1. hexagonal gallium mononitride: Stillinger-Weber (force field) cell volume per atom 11.5 Å^3/atom [experimental value: volume = 11.52 Å³/atom (diffraction)]